DFT results

Calculations on Li3MgGeP3 in C2221 with DFT (r2SCAN) yield a density of 2.42 g/cm³, an energy above competing phases of 89 meV/atom and a cohesive energy of 3.12 eV/atom.
With DFT (r2SCAN), we obtain for willemite-type zinc orthogermanate a density of 4.78 g/cm³ and a cohesive energy of 4.34 eV/atom. Measurements on Zn2GeO4 (R-3) find a density of 4.82 g/cm³ (hexagonal).
With r²SCAN+D4, we obtain for RhBi<sub>2</sub> in P-1, #2 a density of 11.28 g/cm³, an energy above competing phases of 21 meV/atom and a states at Fermi level of 0.17 per eV per atom. In the lab, RhBi2 (α, P21/c) shows a density of 11.94 g/cm³ (X-ray).
Calculations on Sn4O7 in P21/c with DFT (r2SCAN) yield a density of 6.64 g/cm³, an energy above competing phases of 20 meV/atom and a cohesive energy of 4.76 eV/atom.
Calculations on Sc<sub>2</sub>Al<sub>5</sub>Si in P4/mmm, #123 with DFT-PBEsol yield a density of 3.19 g/cm³, an energy above competing phases of 37 meV/atom and a states at Fermi level of 0.39 per eV per atom.
With DFT (r2SCAN), we obtain for NaLaPt2O6 in R3 a density of 8.06 g/cm³ and an energy above competing phases of 93 meV/atom.
Calculations on Be<sub>2</sub>Mn<sub>2</sub>Al<sub>3</sub>Ir<sub>5</sub>Se<sub>16</sub> in P2/m, #10 with DFT (r2SCAN) yield a density of 7.12 g/cm³, an energy above competing phases of 56 meV/atom and a cohesive energy of 4.27 eV/atom.
Calculations on Sc<sub>2</sub>B<sub>4</sub>O<sub>9</sub> in C2, #5 with DFT (r2SCAN) yield a density of 2.71 g/cm³, an energy above competing phases of 100 meV/atom and a cohesive energy of 6.83 eV/atom.
Calculations on CuZnO<sub>2</sub> in P-4m2, #115 with r²SCAN+U yield a density of 6.15 g/cm³ and an energy above competing phases of 130 meV/atom.
With DFT (r2SCAN), we obtain for Be<sub>2</sub>ZnAs<sub>2</sub> in P-4m2, #115 a density of 4.63 g/cm³, an energy above competing phases of 24 meV/atom, a cohesive energy of 3.13 eV/atom and a states at Fermi level of 0.04 per eV per atom.
With r²SCAN+rVV10, we obtain for AlTa<sub>2</sub>O<sub>6</sub> in P4<sub>2</sub>/mnm, #136 a density of 8.41 g/cm³, an energy above competing phases of 35 meV/atom and a cohesive energy of 7.29 eV/atom.
With DFT (r2SCAN), we obtain for BF<sub>3</sub> (boron(III) fluoride) in Pm-3m, #221 a density of 3.40 g/cm³, an energy above competing phases of 911 meV/atom and a cohesive energy of 4.29 eV/atom. In the lab, BF3 (phase not stated) shows a density of 1.87 g/cm³ (143 K, solid, relative density).
Calculations on VWC in P2<sub>1</sub>2<sub>1</sub>2, #18 with DFT (r2SCAN) yield a density of 11.75 g/cm³, an energy above competing phases of 78 meV/atom, a cohesive energy of 7.10 eV/atom and a states at Fermi level of 0.54 per eV per atom.
With r²SCAN+U, we obtain for RbCrTiV<sub>2</sub>O<sub>8</sub> in Cm, #8 a density of 3.84 g/cm³ and an energy above competing phases of 58 meV/atom.
With r²SCAN+D4, we obtain for AlGeS in R-3m, #166 a density of 3.29 g/cm³ and an energy above competing phases of 66 meV/atom.
Calculations on half-Heusler HfCoBi in F-43m with r²SCAN+rVV10 yield a density of 12.91 g/cm³, an energy above competing phases of -55 meV/atom and a cohesive energy of 5.08 eV/atom.
With DFT (r2SCAN), we obtain for Mg<sub>4</sub>CuAg<sub>3</sub>Sb<sub>4</sub> in Cc, #9 a density of 6.20 g/cm³, an energy above competing phases of 37 meV/atom and a cohesive energy of 2.72 eV/atom.
Calculations on LiPd<sub>2</sub>Al<sub>4</sub> in R-3m, #166 with DFT-PBEsol yield a density of 5.12 g/cm³ and a states at Fermi level of 0.31 per eV per atom.
Calculations on ZnAl<sub>2</sub>GeN<sub>4</sub> in P-42m, #111 with DFT (r2SCAN) yield a density of 4.76 g/cm³, an energy above competing phases of 39 meV/atom and a cohesive energy of 4.91 eV/atom.
Calculations on Nb<sub>5</sub>BeZn<sub>2</sub> in I4/mcm, #140 with DFT (r2SCAN) yield a density of 7.87 g/cm³, an energy above competing phases of 50 meV/atom, a cohesive energy of 4.94 eV/atom and a states at Fermi level of 0.77 per eV per atom.
Calculations on Mg<sub>5</sub>Sc<sub>2</sub>O<sub>8</sub> in I4/mmm, #139 with DFT (r2SCAN) yield a density of 3.65 g/cm³, an energy above competing phases of 132 meV/atom and a cohesive energy of 5.76 eV/atom.
Calculations on InGa<sub>2</sub>As<sub>3</sub> in I-4m2, #119 with r²SCAN+rVV10 yield a density of 5.46 g/cm³, an energy above competing phases of 21 meV/atom and a cohesive energy of 3.38 eV/atom.
Calculations on Au<sub>2</sub>SbAsTe<sub>2</sub> in P2<sub>1</sub>/c, #14 with r²SCAN+rVV10 yield a density of 8.97 g/cm³, an energy above competing phases of 5 meV/atom and a cohesive energy of 3.13 eV/atom.
With DFT (r2SCAN), we obtain for Ba<sub>2</sub>ReO<sub>5</sub> in Pnma, #62 a density of 7.38 g/cm³, an energy above competing phases of 0 meV/atom and a cohesive energy of 5.81 eV/atom.
Calculations on Li<sub>4</sub>Ga<sub>2</sub>Al in R-3m, #166 with DFT (r2SCAN) yield a density of 3.02 g/cm³, an energy above competing phases of 59 meV/atom, a cohesive energy of 2.48 eV/atom and a states at Fermi level of 0.23 per eV per atom.
With DFT (r2SCAN), we obtain for 6H-gallium monophosphide in P6<sub>3</sub>mc, #186 a density of 4.13 g/cm³, an energy above competing phases of -456 meV/atom and a cohesive energy of 3.64 eV/atom. As measured, GaP (F-43m) has a cohesive energy of 3.61 eV per atom (with the zero-point energy taken out). As measured, GaP (zincblende, F-43m) has a density of 4.13 g/cm³ (300 K).
With DFT (r2SCAN), we obtain for Ti<sub>4</sub>NbCN<sub>4</sub> in I4/mmm, #139 a density of 5.92 g/cm³, a cohesive energy of 6.84 eV/atom and a states at Fermi level of 0.416 per eV per atom.
Calculations on VWO<sub>4</sub> in P-42<sub>1</sub>m, #113 with r²SCAN+U yield a density of 7.56 g/cm³ and an energy above competing phases of 8 meV/atom.
With DFT (r2SCAN), we obtain for MgNiZn in Cmcm, #63 a density of 5.97 g/cm³, an energy above competing phases of 120 meV/atom, a cohesive energy of 2.75 eV/atom and a states at Fermi level of 0.30 per eV per atom.
With r²SCAN+rVV10, we obtain for InGa<sub>2</sub>Al<sub>2</sub>Sb<sub>5</sub> in C2, #5 a density of 5.10 g/cm³, an energy above competing phases of 5 meV/atom and a cohesive energy of 3.23 eV/atom.
Calculations on Y<sub>2</sub>O<sub>3</sub> (yttrium(III) oxide) in R-3c, #167 with DFT (r2SCAN) yield a density of 5.15 g/cm³, an energy above competing phases of 50 meV/atom and a cohesive energy of 7.16 eV/atom. Measurements on Y2O3 (Ia-3) find a cohesive energy of 7.257 eV per atom (heats of formation). Measurements on Y2O3 (cubic, Mn2O3 type, Ia-3) find a density of 5.01 g/cm³ (X-ray cell dimensions).
Calculations on CsAgIn<sub>2</sub>Te<sub>4</sub> in P3<sub>1</sub>21, #152 with DFT (r2SCAN) yield a density of 5.41 g/cm³, an energy above competing phases of 84 meV/atom and a cohesive energy of 2.76 eV/atom.